We ran BEEF-vdW on cubic ZrB₁₂ (zirconium dodecaboride) in Fm3̄m and found that its volume is 7.8 Å³ per atom. Experiment gives it a volume of 7.81 Å³/atom (140 K, diffraction).

When hexagonal Mn₃Sn intermetallic in P6₃/mmc is calculated with DFT (LDA), the volume is 12.8 Å³ per atom. As measured, it has a volume of 15.77 Å³/atom (diffraction).